DFT-PBEsol gives UMn2Ge2 (I4/mmm) (+3.6% biaxial strain in the (001) plane) (remark: doubtful) a density of states within about 0.2 eV of the Fermi level of 1.944 states/eV per atom, a spin polarisation near the Fermi level of 46.29 % and an energy relative to the unstrained cell of 28.17 meV/atom.

DFT-PBEsol predicts that Al2 Co1 Fe1 Mn2 Pt2 (P-4m2) has a density of states within about 0.2 eV of the Fermi level of 0.408 states/eV per atom, a spin polarisation near the Fermi level of 90.44 %, a shear modulus (Hill average) of 76.50 GPa, a Young's modulus (Hill average) of 204.5 GPa, an elastic constant C11 of 348.8 GPa and an elastic constant C12 of 89.12 GPa.

DFT-r2SCAN gives Al5 Co2 Ni1 Pt2 (Amm2) (uniaxial strain ε = +2.4% along [010]) a density of states within about 0.2 eV of the Fermi level of 0.398 states/eV per atom and a spin polarisation near the Fermi level of -8.94 %.

DFT (LDA) gives Ti3Co2Au3 (P-62m) (+2.25% shear strain between [11-20] and [0001]) a density of states within about 0.2 eV of the Fermi level of 0.731 states/eV per atom, an energy relative to the unstrained cell of 1.258 meV/atom and a shear stress of 1.282 GPa.

vdW-DF predicts that Fe1 In1 Nb1 Ru1 (F-43m) (+1.5% isotropic strain within the (001) plane) has a density of states within about 0.2 eV of the Fermi level of 0.302 states/eV per atom, a mean Fermi velocity of 1.738 10⁵ m/s, an energy relative to the unstrained cell of 6.491 meV/atom and a mean in-plane stress, positive in tension of 4.151 GPa.

LDA+SOC gives Li1 Ni5 P1 (P4/mmm) a density of states within about 0.2 eV of the Fermi level of 1.117 states/eV per atom and a largest spin moment on one atom of 0.002 μB.

DFT-HSE06 predicts that Ba1 Cu2 Ge1 (P63/mmc) has a density of states within about 0.2 eV of the Fermi level of 0.268 states/eV per atom.

WC gives B1 Mg2 Pt4 (Cmmm) (at 3 GPa) a density of states within about 0.2 eV of the Fermi level of 0.296 states/eV per atom.

DFT-HSE06 predicts that N3 Nb4 (Cmmm) has a density of states within about 0.2 eV of the Fermi level of 0.331 states/eV per atom.

optB86b-vdW predicts that Au1 Cu3 (I4/mmm) (uniaxial strain ε = +4.5% along [001]) has a density of states within about 0.2 eV of the Fermi level of 0.281 states/eV per atom, a mean Fermi velocity of 10.50 10⁵ m/s, an energy relative to the unstrained cell of 6.638 meV/atom and a uniaxial stress, positive in tension of 3.742 GPa.

DFT-PBEsol gives Al1 Nb3 Ti1 W3 (R3) (+1.5% strain along [11-20], no Poisson relaxation) a density of states within about 0.2 eV of the Fermi level of 0.645 states/eV per atom, an energy relative to the unstrained cell of 3.907 meV/atom and a uniaxial stress, positive in tension of 5.016 GPa.

rev-vdW-DF2 gives Pt1 Se4 Ta1 (P2/m) (at 0.5 GPa) a density of states within about 0.2 eV of the Fermi level of 0.551 states/eV per atom.

When unstrained Ni0.5Pt0.5 (alloy, Fm-3m) is measured, the ordered moment is 0.28 μB (for Ni, magnetic diffuse neutron scattering). MS2 predicts that Ni1 Pt1 (Amm2) (+1% strain along [001], no Poisson relaxation) has a density of states within about 0.2 eV of the Fermi level of 0.594 states/eV per atom, a spin polarisation near the Fermi level of -39.48 % and a largest spin moment on one atom of 1.122 μB.

r2SCAN+rVV10 gives V3Al (Cmcm) a density of states within about 0.2 eV of the Fermi level of 0.646 states/eV per atom and an energy relative to the P63/mmc structure of -101.9 meV/atom.

SOGGA predicts that MgCd3Se3Te (Pmm2) (+0.5% biaxial strain in the (001) plane) has a density of states within about 0.2 eV of the Fermi level of 0.205 states/eV per atom, an energy relative to the unstrained cell of 0.320 meV/atom and a mean in-plane stress, positive in tension of 0.568 GPa.

TM gives Ag5 Sc1 (C2/m) a density of states within about 0.2 eV of the Fermi level of 0.474 states/eV per atom.

MS0 predicts that Ti2Mo5 (R-3m) has a density of states within about 0.2 eV of the Fermi level of 0.752 states/eV per atom.

AM05 predicts that B1 Cu1 Ti1 (Cmcm) has a density of states within about 0.2 eV of the Fermi level of 0.361 states/eV per atom.

DFT-r2SCAN predicts that B2 La1 V2 (I4/mmm) has a density of states within about 0.2 eV of the Fermi level of 0.714 states/eV per atom.

r2SCAN-L gives Mn1 O6 Re1 Sn2 (Fm-3m) (remark: doubtful) a density of states within about 0.2 eV of the Fermi level of 0.387 states/eV per atom, a spin polarisation near the Fermi level of -17.69 % and a largest spin moment on one atom of 3.137 μB.

DFT-PBEsol predicts that chromium gallium carbide MAX phase (+3% strain along [0001], no Poisson relaxation) has a density of states within about 0.2 eV of the Fermi level of 0.860 states/eV per atom, an energy relative to the unstrained cell of 10.53 meV/atom and a uniaxial stress, positive in tension of 10.11 GPa.

DFT-r2SCAN predicts that Fe2 Ni1 W1 (P4/mmm) (+1.6% isotropic strain within the (001) plane) has a density of states within about 0.2 eV of the Fermi level of 0.527 states/eV per atom, a mean Fermi velocity of 3.514 10⁵ m/s, a spin polarisation near the Fermi level of -43.14 %, a largest spin moment on one atom of 1.719 μB, an orbital moment of the most magnetic element of 0.044 μB and an energy relative to the unstrained cell of 5.718 meV/atom.

optB88-vdW predicts that Zr3Al4 (Immm) has a density of states within about 0.2 eV of the Fermi level of 0.439 states/eV per atom.

DFT-r2SCAN predicts that Au2 Bi1 In1 (P4/mmm) (uniaxial strain ε = -1.5% along [100]) has a density of states within about 0.2 eV of the Fermi level of 0.420 states/eV per atom, a mean Fermi velocity of 10.28 10⁵ m/s, an energy relative to the unstrained cell of 0.292 meV/atom and a uniaxial stress, positive in tension of -0.027 GPa.

DFT-HSE06 gives Pd3S (Cmcm) (-3% uniaxial strain along [100]) a density of states within about 0.2 eV of the Fermi level of 0.188 states/eV per atom, an energy relative to the unstrained cell of 6.424 meV/atom and a uniaxial stress, positive in tension of -4.606 GPa.

rev-vdW-DF2+U+SOC predicts that Ba2 Fe1 O6 Ru1 (Fm-3m) has a density of states within about 0.2 eV of the Fermi level of 0.476 states/eV per atom, a largest spin moment on one atom of 4.157 μB and a largest orbital moment on one atom, in size of 0.038 μB.

DFT (LDA) predicts that In1 Pb2 (I4/mmm) has a density of states within about 0.2 eV of the Fermi level of 0.489 states/eV per atom.

DFT-PBEsol predicts that B1 Ga3 N2 P2 (Pm) (lattice parameters set to Ga3BN2As2 values) has a density of states within about 0.2 eV of the Fermi level of 0.220 states/eV per atom.

In the lab, unstrained FeSn2 (I4/mcm) shows an ordered moment of 1.7 μB (for Fe, 5 K, magnetic structure in MAGNDATA). DFT-PBEsol predicts that CuAl2-type iron distannide ([100], [001] shear strain component = +3%) has a density of states within about 0.2 eV of the Fermi level of 0.539 states/eV per atom, a spin polarisation near the Fermi level of -24.84 %, a largest spin moment on one atom of 1.569 μB, an energy relative to the unstrained cell of 2.928 meV/atom and a shear stress of 1.701 GPa.

MS-B86bl gives SnZrSe3Te (Pm) a density of states within about 0.2 eV of the Fermi level of 0.166 states/eV per atom.

DFT-HSE06 predicts that In1 Pu2 Rh2 (P4/mbm) (+2.4% strain along [100], no Poisson relaxation) has a density of states within about 0.2 eV of the Fermi level of 0.445 states/eV per atom, a spin polarisation near the Fermi level of 19.11 % and a largest spin moment on one atom of 4.712 μB.

DFT-r2SCAN gives Co1 Li1 N1 (Pmn21) (+3% isotropic strain within the (010) plane) a density of states within about 0.2 eV of the Fermi level of 0.535 states/eV per atom, an energy relative to the unstrained cell of 10.41 meV/atom and a mean in-plane stress, positive in tension of 5.913 GPa.